Task: estimate the GGA-PBEsol result for Zr2SiN4 in #74 (lattice fixed to that of Ge2SiN4).
Answer: density of states N(E) averaged over approximately E_F ± 0.4 eV 0.049 states/eV per atom

Q: What does GGA-PBEsol give for calcite-type vanadium borate ((0001)-plane biaxial strain: +2.4%)?
A: The magnetic moment per atom is 0.40 μ_B/atom.
Experimentally, unstrained VBO3 (R-3c) has a net moment of 0.362 μB/atom (from static magnetisation).

Q: What does PET-OMat-S (machine-learned potential) give for the Ni-Pd compound NiPd in #166?
A: The formation enthalpy is 0.05 eV atom⁻¹.

Task: estimate the GGA-PBE result for Hg4S3Se in #166 (P = 1.5 GPa).
Answer: unit-cell edge length a 3.950 Å, unit cell dimension c 38.83 Å, ρ_calc 9.283 g/cm³, mean distance to the closest neighbouring atom 2.781 Å and average nearest-neighbor distance at the 6-coordinate Hg site 2.796 Å

Q: What does Stillinger-Weber (force field) give for Cd8Se5Te3 in P3m1 (-2% biaxial strain in the (0001) plane)?
A: The V/N is 29.1 Å³/atom.

Q: What does PET-OMat-S (machine-learned potential) give for the ruthenium cobalt nickel silicide RuCoNiSi6 in #156 ((10-10)-plane biaxial strain: +0.5%)?
A: The V/N is 13.8 Å³/atom.

Q: What does GGA-PBE give for the niobium cobalt aluminum sulfide Nb2CoAlS2 in #6 (under uniaxial strain of -1% in the [100] direction)?
A: The density of states N(E) averaged over approximately E_F ± 0.2 eV is 0.379 states/eV per atom, the elastic strain energy is 1.183 meV atom⁻¹ and the uniaxial stress (+ tensile, − compressive) is -2.414 GPa.

Task: estimate the DFT-LDA result for the magnesium zinc oxide Mg3Zn5O8 in #5 (remark: doubtful: it includes the strain energy of another functional's geometry).
Answer: formation enthalpy -2.10 eV atom⁻¹

Q: What does r²SCAN give for O'3-sodium nickel oxide in #12 ((001)-plane biaxial strain: -2.4%)?
A: The highest spin moment of any atom is 0.830 μB, the elastic strain energy is 12.04 meV atom⁻¹ and the ⟨σ_∥⟩ (tension positive) is -8.384 GPa.
Measurements on unstrained NaNiO2 (monoclinic Jahn-Teller distorted layered structure, C2/m) find an ordered moment of 1 μB (powder, for Ni, neutron diffraction).

Q: What does GGA-PBE give for NaLiMn4S8 in F-43m?
A: The highest spin moment of any atom is 2.447 μB.

Q: What does GFN1-xTB (tight binding) give for Ga3PAs2 in #156 (shear strain of +2.25% between the [1-100] and [0001] directions)?
A: The elastic strain energy is 1.033 meV atom⁻¹ and the τ is 0.640 GPa.

Q: What does PET-OMat-S (machine-learned potential) give for the cadmium manganese telluride CdMnTe2 in #156 (remark: not the ground state)?
A: The bulk modulus is 36 GPa.
Measurements on Cd0.5Mn0.5Te (alloy, zincblende, F-43m) find a bulk modulus of 40 GPa (ultrasonic).